Calculated properties

hexagonal AsAu<sub>2</sub>PSr<sub>2</sub> (No. 187), uniaxial strain ∥ [11-20]: +2.4% by PBEsol+D3 => calculated band gap 0.00 eV
monoclinic AgHgInTe<sub>3</sub> (No. 8), Cm ordered phase, 57% dissimilar pairs by HSE06 hybrid DFT (remark: doubtful: it includes the strain energy of another functional's geometry) => energy relative to the Cm order with 71% unlike pairs 15.25 meV/atom
tetragonal Ge<sub>2</sub>Mo<sub>2</sub>Nb (No. 127) by DFT (PBEsol) => energy of formation -0.14 eV/atom
cubic Al<sub>3</sub>Au<sub>2</sub>Zn (No. 224) by DFT (PBEsol) (remark: doubtful) => density of states within about 0.4 eV of the Fermi level 0.353 states/eV per atom
M-gadolinium niobate, +2% biaxial strain parallel to (001) by DFT (PBEsol) => lattice constant a 7.194 Å, lattice constant b 11.25 Å, lattice constant c 5.109 Å, density 6.849 g/cm³, mean distance to the nearest neighbour 1.955 Å, shortest distance from O to its first shell of neighbours 1.857 Å; vs expt.: GdNbO4 (C2/c): b = 11.09 Å (diffraction, on the paper's own axes)
triclinic C<sub>6</sub>H<sub>3</sub>F<sub>5</sub>O<sub>3</sub>Se (No. 2), under 1.5 GPa pressure by HSE06+D3(BJ) => calculated band gap 4.73 eV
tetragonal C<sub>4</sub>MoZr<sub>4</sub> (No. 87) by WC => density of states within about 0.2 eV of the Fermi level 0.448 states/eV per atom
AlN (F-43m), at 9 GPa by DFT (PBEsol) => volume 10.1 Å³/atom; vs expt.: AlN (P63mc) at ambient pressure: volume = 10.43 Å³/atom (diffraction)
Fe2CoPt3 (P2/m) by r2SCAN meta-GGA => energy of formation -0.29 eV/atom
trigonal Al<sub>3</sub>Pt<sub>2</sub> (No. 164) by r2SCAN meta-GGA => density of states within about 0.2 eV of the Fermi level 0.164 states/eV per atom
hexagonal BaRh<sub>3</sub>Zn<sub>2</sub> (No. 191), -3.6% biaxial strain parallel to (0001) by DFT (PBEsol) => volume 17.0 Å³/atom
monoclinic cobalt digermanide (No. 12) by PET-OMat-S (machine-learned potential) => volume 14.8 Å³/atom
tetragonal GeLaMn (No. 129), uniaxial strain ∥ [001]: +1% by r2SCAN meta-GGA (remark: doubtful: it relaxed to a cell whose proportions differ from the given one's by over 8%) => volume 23.2 Å³/atom
CsRb2CoO4 (I-4m2) by r2SCAN meta-GGA (remark: doubtful) => mean electron mass 2.81 m_e
moganite (silicon dioxide), uniaxial strain ∥ [100]: -3% by non-SCC DFTB (tight binding) => energy relative to the unstrained cell 1.893 meV/atom, uniaxial stress, positive in tension -1.596 GPa
hexagonal Bi<sub>2</sub>PdZr<sub>6</sub> (No. 189) by r2SCAN meta-GGA => energy of formation -0.48 eV/atom
θ-aluminium oxide, shear strain of +2.25% between the [100] and [010] directions by DFT (PBEsol) (remark: doubtful: the differences between the cells may be largely numerical noise or rounding) => mean electron mass 0.37 m_e
tetragonal Pd<sub>2</sub>Ta<sub>5</sub> (No. 139), uniaxial strain ∥ [100]: +3.6% by r2SCAN meta-GGA => calculated band gap 0.00 eV
cubic Co<sub>3</sub>V (No. 221), (001) plane strained biaxially by +2.4%, remaining dimensions unchanged by r2SCAN meta-GGA => mean distance to the nearest neighbour 2.488 Å, shortest distance from V to its first shell of neighbours 2.488 Å, longest distance from V to its first shell of neighbours 2.518 Å
trigonal AgBPt (No. 164), uniaxial strain ∥ [11-20]: -2% by DFT (PBEsol) => calculated band gap 0.00 eV
orthorhombic AlS<sub>3</sub>Ti (No. 62) by SOGGA (remark: doubtful: it includes the strain energy of another functional's geometry) => energy of formation -1.09 eV/atom
orthorhombic copper(II) oxide (No. 64) by MACE-MPA-0 (machine-learned potential) (remark: doubtful: it relaxed to a cell whose proportions differ from the given one's by over 8%) => volume 11.2 Å³/atom; vs expt.: CuO (C2/c): volume = 10.13 Å³/atom (diffraction)
C6H4BrNO2 (P1), at 2 GPa by mBEEF => calculated smallest direct gap 3.409 eV
cubic AsCs<sub>2</sub>F<sub>6</sub>Rb (No. 225) by vdW-DF3-opt1 => bulk modulus 37 GPa
tetragonal cupric phosphide (No. 137) by MACE-MPA-0 (machine-learned potential) => elastic constant C44 38.77 GPa, Poisson's ratio (Hill average) 0.328, longitudinal speed of sound in a polycrystal 4.979 km/s, transverse speed of sound in a polycrystal 2.522 km/s, elastic Debye temperature 334.8 K
tetragonal Bi<sub>3</sub>Cd<sub>4</sub>K (No. 123) by r2SCAN meta-GGA => density of states within about 0.2 eV of the Fermi level 0.126 states/eV per atom
tetragonal CoGa<sub>5</sub>Y (No. 123) by r2SCAN+rVV10 => energy of formation -0.47 eV/atom
orthorhombic Fe<sub>4</sub>NiPt (No. 65), (001) plane strained biaxially by +1.6%, remaining dimensions unchanged by DFT (PBEsol) => net moment 1.89 μB/atom
cubic Pb<sub>7</sub>Se<sub>8</sub>Sn (No. 225) by SOGGA => energy of formation -0.50 eV/atom
tetragonal calcium thioaluminate (No. 97), uniaxial strain ∥ [100]: -1.6% by HSEsol => calculated band gap 4.40 eV; vs expt.: unstrained CaAl2S4 (Fddd): band gap = 4.83 eV (single crystal, 13 K, optical absorption)
A15 PbV<sub>3</sub> by DFT (PBEsol) => density of states within about 0.2 eV of the Fermi level 1.498 states/eV per atom
orthorhombic As<sub>2</sub>HgSn (No. 25) by SevenNet-0 (machine-learned potential) => energy relative to the I-42d order 1.492 meV/atom